According to r2SCAN, the (100) surface of tetragonal HfO$_{2}$ (film 3.5 angstroms in thickness) has a calculated smallest direct gap of 4.524 eV. As measured, bulk HfO2 (monoclinic, P21/c) has a smallest direct gap of 5.61 eV (powder, 300 K, diffuse reflectance).
At the PBE level, a neutral missing zinc atom (v$_\text{Zn}$) (site 3 of 3) in monoclinic MgZn$_{2}$O$_{3}$ in No. 10 (48 atoms/cell) (remark: doubtful: the moment doesn't fit the electron count, so bands are partly filled on this k-mesh) shows a net magnetic moment of the simulation cell (spin only) of 0.971 μB and a maximum local spin moment of 0.051 μB.
At the r2SCAN+D4 level, the (11$\bar{2}$0) surface of rhombohedral InGaAsBi in No. 160 (film 13.2 angstroms in thickness) shows an IP of 4.55 eV.
According to PET-OMat-S (machine-learned potential), a neutral Te-on-Mo antisite in Mo3TlTe3 in P63/m (28-atom cell, from the pure elements) has a formation enthalpy of 2.40 eV.
At the PBEsol level, the (110) surface of tetragonal MgCdSe$_{2}$ in No. 122 (film 6.4 angstroms in thickness) shows a CBM depth below vacuum of 3.82 eV.
At the PBE level, a neutral Sn-on-Se antisite in a sheet of SnSe2 (under +0.5% of biaxial strain in its plane, 36-atom cell) shows a calculated widest band gap in the vicinity of the Fermi level of 0.293 eV and a calculated electronic gap between occupied and empty levels of 0.262 eV.
According to rSCAN, orthorhombic Ta$_{3}$Ge$_{2}$Si$_{4}$ in No. 21 (remark: doubtful: it includes the strain energy of another functional's geometry) has a formation enthalpy of -0.35 eV/atom.
According to PBE, a sheet of HfS2 has a calculated band-gap energy of 1.08 eV.
According to HSE06@PBE, the (11$\bar{2}$0) surface of h-MgO (film 7.0 angstroms in thickness) has a calculated smallest direct gap of 4.532 eV. In the lab, bulk MgO (Fm-3m) shows a band gap of 7.8 eV.
At the PBE level, a fluorine atom occupying an oxygen lattice site (F$_\text{O}$) (2-fold site) in tetragonal Ba$_{2}$LaCu$_{2}$TaO$_{8}$ in No. 123 (1/16 substitution) shows a substitutional energy of -0.98 eV.
At the revPBE level, the (101) surface of tetragonal FeO in No. 131 (film 9.7 angstroms in thickness) (remark: not the ground state; doubtful: it includes the strain energy of another functional's geometry) shows a specific surface energy of 0.47 J/m^2.
According to LDA (VWN), the (11$\bar{2}$0) surface of AlB2-type ThAl$_{2}$ (film 11.0 angstroms in thickness) has a calculated band-gap energy of 0.00 eV.
At the PBEsol+D3(BJ) level, a neutral Ge vacancy in Pb3C2Ge in P3m1 (24-atom cell) shows a near-Fermi-level density of states (DOS, window half-width ≈ 0.4 eV) of 0.277 states/eV per atom.
According to LDA, trigonal Li$_{3}$FeF$_{6}$ in No. 162 has a maximum local spin moment of 4.107 μB.
According to r2SCAN, monoclinic Mo$_{3}$Co$_{3}$SnGeSi$_{2}$ in No. 6 (remark: doubtful: the cell and its end members may not have kept one structure) has an E$_{mix}$ (ref. Mo$_{3}$Co$_{3}$Ge$_{2}$Si$_{2}$ and Mo$_{3}$Co$_{3}$Sn$_{2}$Si$_{2}$, both Pm) of 27.68 meV atom⁻¹.
According to revPBE+D3(BJ), Li2Au5 in C2/m (remark: doubtful: it includes the strain energy of another functional's geometry) has a formation enthalpy of -0.29 eV/atom.
According to PBE, monoclinic W$_{6}$Mo in No. 12 has a near-Fermi-level density of states (DOS, window half-width ≈ 0.2 eV) of 0.475 states/eV per atom.
According to PBEsol, the (110) surface of tetragonal SrCaTe$_{2}$ in No. 123 (film 19.4 angstroms in thickness) has an IP of 4.52 eV.
At the HSE06 level, SiC7 in P-42m (under +0.8% of biaxial strain in the (001) plane) shows a calculated widest band gap in the vicinity of the Fermi level of 3.530 eV and a calculated electronic gap between occupied and empty levels of 3.530 eV.
According to LAK, a neutral argon interstitial defect (Ar$_\text{i}$) in wurtzite InAs (36 atoms/cell) has a calculated widest band gap in the vicinity of the Fermi level of 0.590 eV and a calculated electronic gap between occupied and empty levels of 0.590 eV. In experiments on InAs (wurtzite, P63mc), the band gap is 0.48 eV (nanostructure, 10 K, polarized photocurrent spectroscopy).
At the rev-vdW-DF2 level, a nanosheet of orthorhombic WMoO$_{6}$ in No. 38 (1-layer) shows a cleavage energy E$_{cl}$ of 0.29 J/m^2.
According to MEAM (force field), rhombohedral FePd in No. 166 (remark: without LO-TO splitting) has a maximum zone-center phonon frequency (no LO-TO splitting) of 172 cm^-1.
At the PBEsol level, the (001) surface of tetragonal TaNb$_{4}$N$_{5}$ in No. 87 (film 4.3 angstroms in thickness) shows a work function Φ of 3.12 eV.
According to PBE, rhombohedral ScAlO$_{3}$ in No. 167 has a mean high-frequency relative permittivity of 4.590, a directionally averaged long-wavelength refractive index of 2.142 and a signed birefringence (n$_{ε}$ − n$_{ω}$) of -0.087.
According to HSE03, a (11-20) film of AlBN2 (about 7 Å thick ({110} on the underlying cubic axes)) has a calculated smallest direct gap of 3.223 eV.
At the PBE level, the (110) surface of tetragonal TiAgAl$_{2}$ in No. 123 (film 10.2 angstroms in thickness) shows a work function Φ of 4.28 eV.
At the PBE level, Ga2CS in R3m shows a K$_{0}$ of 82 GPa.
According to vdW-DF-cx, a nanosheet of 1T-TiTe$_{2}$ (3-layer stack) has a near-Fermi-level density of states (DOS, window half-width ≈ 0.2 eV) of 0.483 states/eV per atom.
According to LDA, a hafnium atom occupying a niobium lattice site (Hf$_\text{Nb}$) (14-fold site) in monoclinic TiNb$_{2}$Mo$_{4}$ in No. 8 (1/8 substitution) has a near-Fermi-level density of states (DOS, window half-width ≈ 0.4 eV) of 0.848 states/eV per atom.
According to PBE, cubic SiGe in No. 225 has a near-Fermi-level density of states (DOS, window half-width ≈ 0.4 eV) of 0.552 states/eV per atom.
According to PBE, a neutral missing arsenic atom (v$_\text{As}$) (site 1 of 2) in monoclinic Al$_{2}$AsSb in No. 8 (supercell size: 32 atoms, reference: pure elements) has a formation enthalpy of 3.61 eV.
At the PBE level, the (110) surface of Li3As in Fm-3m (10.8 Å film) shows a CBM depth below vacuum of 3.00 eV.